Cs1 Hg1 Sb1 Se3 (Cmc2₁, orthorhombic), (100) plane strained biaxially by +2% / LDA / d_max from Cs to its first coordination shell: 3.810 Å / out-of-plane strain ε_⊥ for the (100) orientation: -1.127 %
As3 Ga3 In1 P1 (Pmm2, orthorhombic) / HSE03 / calculated direct gap E_g,dir: 0.846 eV
Ge3 O8 Si1 (P2, monoclinic), applied [001]–[010] shear of +3% / GGA-PBE / average nearest-neighbor distance: 1.842 Å / shortest O–neighbor distance in the first coordination shell: 1.786 Å / d_max from O to its first coordination shell: 2.015 Å
NiCu (Pmmn), +1.5% biaxial strain in the (001) plane / rSCAN / net magnetic moment μ: 0.2 μB/atom
1T-hafnium diselenide, uniaxially strained by -1.5% along [112̄0] / LDA / strain energy per atom: 1.956 meV atom⁻¹ / applied uniaxial stress (σ > 0 for tension): -1.695 GPa
CdZn2STe2 (Cm) / r²SCAN (remark: without LO-TO splitting) / highest optical phonon frequency at Γ: 292 cm⁻¹
lanthanum oxide (P4̄m2, tetragonal) / GGA-PBEsol / incompressibility: 98 GPa; vs measured: La2O3 (P-3m1): bulk modulus 113 GPa (powder, high-pressure equation of state)
In1 Mo1 Ta2 (Fm3̄m, cubic) / GGA-PBE / calculated E_g: 0.0 eV
As1 Ga2 Sb1 (P3m1, trigonal), at the lattice parameters of In₂AsSb / GGA-PBEsol (remark: without LO-TO splitting) / highest optical phonon frequency at Γ: 189 cm⁻¹
LuYO3 (P3m1) / HSE06@PBE / calculated E_g: 6.2 eV
Hf3 O8 Sn1 (Amm2, orthorhombic) / PBE0 / calculated E_g: 5.3 eV
B4 Mn3 Mo3 (Pm, monoclinic) / GGA-PBE / calculated band gap on the k-point mesh, which may exceed the true gap (0 if below 0.1 eV): 0.00 eV
SiO2 (Pna21), +3% uniaxial strain along [001] / GGA-PBE / V/N: 16 Å³/atom; vs measured: unstrained SiO2 (P3221): volume 12.56 Å³/atom (298 K, diffraction)
As3 Bi1 S12 Zr2 (Pm, monoclinic) / r2SCAN+rVV10 / calculated direct gap E_g,dir: 1.030 eV
Gd2Ru3Fe3Si4 (P2/m) / GGA-PBEsol (remark: doubtful) / net magnetic moment μ: 0.8 μB/atom
Ge3 Si5 Sn2 (R3m, rhombohedral), uniaxially strained by +2.4% along [0001] / r²SCAN / strain energy per atom: 6.103 meV atom⁻¹ / applied uniaxial stress (σ > 0 for tension): 3.508 GPa